Simulation summary

MnLa2BaS5 in I4/mcm, ferromagnetic order by SOGGA → largest single-site spin moment (m_max) 3.999 μ_B; vs observed: MnLa2BaS5 (I4/mcm): ordered moment 4.21 μB (for Mn, at 7 K, by neutron diffraction, on a powder)
Am2O2BrCl in P4mm, (100) biaxial strain, ε_∥ = +3%, ε_⊥ = 0 by PBEsol → largest single-site spin moment (m_max) 6.046 μ_B, strain energy 11.31 meV/atom, average of the two in-plane principal stresses (tension taken as positive) 3.384 GPa
C10H10FeN4O10 in P-1 by rVV10 → largest single-site spin moment (m_max) 3.493 μ_B
RuK2I6 in Fm-3m by SCAN+rVV10 → largest single-site spin moment (m_max) 1.388 μ_B
CrCa2SbO6 in C2/m, uud state by WC → largest single-site spin moment (m_max) 2.579 μ_B, ΔE relative to the FM-initialised state 10.57 meV per Cr atom; vs observed: CrCa2SbO6 (P21/c): ordered moment 2.564 μB (for Cr, 2 K, neutron powder diffraction)
MoGd2O2 in I4/mmm by HSE06 → largest single-site spin moment (m_max) 6.865 μ_B
Co2SbPO6 in Cmcm by PBEsol (remark: not the ground state) → largest single-site spin moment (m_max) 2.575 μ_B
Cu2FeGeSe4 in Pmn21 by r2SCAN (remark: not the ground state) → largest single-site spin moment (m_max) 3.362 μ_B
SnMn2ZnO6 in R3, ferromagnetic (0001) sheets with alternating magnetization by LC-ωPBE → largest single-site spin moment (m_max) 4.304 μ_B
CeCoSb2 in P4/nmm, spins parallel by LDA → largest single-site spin moment (m_max) 0.873 μ_B
UOS in P4/nmm by PBEsol (remark: doubtful: differences from other cells or methods may come from unequal k-meshes, smearings or other settings) → largest single-site spin moment (m_max) 1.554 μ_B; vs observed: ordered moment 1.9 μB (for U, 4.2 K, neutron diffraction at liquid-helium temperature)
MoZrTi2S8 in P2/m, using the Ti2ZrMoSe8 cell parameters by HSEsol → largest single-site spin moment (m_max) 1.569 μ_B
SbNi2GaO6 in R3 by vdW-DF-cx+U → largest single-site spin moment (m_max) 1.776 μ_B
AlCoMn2 in F-43m by PBEsol (remark: doubtful) → largest single-site spin moment (m_max) 2.417 μ_B
GaMnInCl6 in P312, ferromagnetic order by AM05 → largest single-site spin moment (m_max) 4.372 μ_B
CrNaSe2 in P-3m1, P = 4.5 GPa by optPBE-vdW → largest single-site spin moment (m_max) 2.950 μ_B, magnetocrystalline anisotropy energy (positive for an easy axis) 0.005 meV/atom, magneto-crystalline anisotropy energy (MAE) per volume (positive values favour an easy axis) 0.043 MJ/m³, orbital magnetic moment of the most magnetic element 0.005 μ_B; vs observed: CrNaSe2 (R-3m) at ambient pressure: ordered moment 2.3 μB (for Cr, neutron diffraction)